Ga2SnGeS6 in Fdd2 | HSE06 | calculated bandgap 2.08 eV
MnPd in Pm-3m | BLYP | ΔEf -0.29 eV per atom
hexagonal gallium(II) sulfide | r²SCAN+rVV10 | bulk modulus B0 36 GPa; vs lab value: bulk modulus = 37 GPa
AlV4S8 (aluminum vanadium sulfide) in F-43m | rev-vdW-DF2 | ΔEf -1.09 eV per atom
lithium nickel phosphate (LiNiPO4) in Pnma | optB86b-vdW | cell volume per atom 9.8 Å^3/atom; vs lab value: volume = 9.81 Å³/atom (diffraction)
BaIn2O4 (barium indium oxide) in P21/c | AM05 | cell volume per atom 14.8 Å^3/atom; vs lab value: volume = 14.68 Å³/atom (diffraction)
half-Heusler yttrium platinum antimonide | SCAN | ΔEf -1.47 eV per atom
pyrochlore neodymium zirconate | PBE+D3 (remark: the highest polar mode's) | TO phonon frequency at Γ 486 cm⁻¹
Bi7 F11 O5 in C2, r2SCAN-optimized structure | HSE06 with spin-orbit coupling | calculated minimum direct energy gap 4.75 eV; vs lab value: band gap = 4.05 eV (UV-vis diffuse reflectance)
Ti3SiC2 in P63/mmc | revPBE+D3 | cell volume per atom 11.4 Å^3/atom; vs lab value: volume = 11.89 Å³/atom (diffraction)
diiron arsenide (Fe2As) in P4/nmm | LAK | unit-cell parameter a 3.890 Å | c-axis lattice parameter 5.911 Å; vs lab value: a = 3.634, c = 5.985 Å (Cu2Sb type)
Y-Ag compound YAg2 in I4/mmm | vdW-DF-cx | ΔEf -0.36 eV per atom; vs lab value: formation enthalpy = -79.8 kJ/mol (high-temperature direct synthesis calorimetry)
C14 ScOs2 | HSEsol | net magnetization 0.13 μB per atom
perovskite potassium copper fluoride in I4/mcm | r²SCAN (remark: the highest polar mode's) | TO phonon frequency at Γ 492 cm⁻¹
chalcopyrite ZnGeAs2 in I-42d | PBEsol | isotropic modulus of rigidity 40.1 GPa | E_iso 101 GPa | polycrystalline Poisson's ratio ν 0.255 | elastic constant C11 105 GPa | elastic constant C12 50.2 GPa | elastic constant C13 50.4 GPa
Ruddlesden-Popper strontium orthotitanate | PBE0 | highest Γ-point phonon frequency including LO-TO splitting 730 cm⁻¹
half-Heusler ZrCoSb | r²SCAN | polycrystalline Poisson's ratio ν 0.253 | elastic constant C12 72.2 GPa | elastic constant C13 72.2 GPa | elastic constant C44 72.9 GPa | elastic constant C66 72.9 GPa
sperrylite (platinum diarsenide) | revTPSS | calculated bandgap 0.24 eV; vs lab value: band gap = 0.8 eV (polycrystal, thermal gap, approximate, sintered sample, from 700-1000 K data, resistivity vs temperature)
Tl4Ta2S11 (thallium tantalum sulfide) in P-1, using the r2SCAN-rVV10 relaxed structure | DD-RSH-CAM with spin-orbit coupling | calculated minimum direct energy gap 2.44 eV
half-Heusler MnNiSb in F-43m | BLYP | ΔEf -0.13 eV per atom
Co-Ga compound CoGa3 in P42/mnm | LAK | net magnetization 0.25 μB per atom
K3Cu3Th2S7 (potassium copper thorium sulfide) in Cmcm | rVV10 | ΔEf -1.39 eV per atom
BaMnO3 in P63mc | r²SCAN+rVV10 | ΔEf -2.69 eV per atom
Ba3 P4 S16 Tb2 in Pbcn | BEEF-vdW | ΔEf -1.24 eV per atom
SmAlO3 in Pnma | HSE06+D3 | unit-cell parameter a 5.236 Å | unit-cell parameter b 7.391 Å | c-axis lattice parameter 5.235 Å; vs lab value: a = 5.29, b = 7.474, c = 5.291 Å (diffraction, on the paper's own axes)
Li2SO4·H2O in P21, r2SCAN-optimized structure | G0W0 from PBE | calculated minimum direct energy gap 9.48 eV
rhombohedral tetracesium lead hexabromide | PBEsol (remark: without LO-TO splitting) | highest phonon wavenumber at q = 0 (without LO–TO splitting) 122 cm⁻¹; vs lab value: Cs4PbBr6 (R-3c): highest zone-centre phonon = 126 cm⁻¹ (film, Raman spectroscopy)
alpha-lithium zinc phosphate | r²SCAN+D3 | ion-clamped dielectric constant 2.59
orthorhombic antimony sulfide | r²SCAN+D4 | elastic constant C33 42.0 GPa | elastic constant C44 31.0 GPa | elastic constant C66 8.3 GPa
alpha-Sb5O7I | r²SCAN0 | calculated minimum direct energy gap 4.70 eV; vs lab value: optical gap = 3.3 eV (2MC, single crystal, 298 K, optical absorption edge)
C15 ZrCo2 in Fd-3m | optB86b-vdW | ΔEf -0.35 eV per atom; vs lab value: formation enthalpy = -107 kJ/mol (298 K, direct synthesis calorimetry)
chalcopyrite cadmium tin phosphide in I-42d, using the r2SCAN-rVV10 relaxed structure | DD-r²SCANH with spin-orbit coupling | calculated minimum direct energy gap 1.26 eV; vs lab value: band gap = 1.17 eV (chalcopyrite, direct, lowest interband transition A)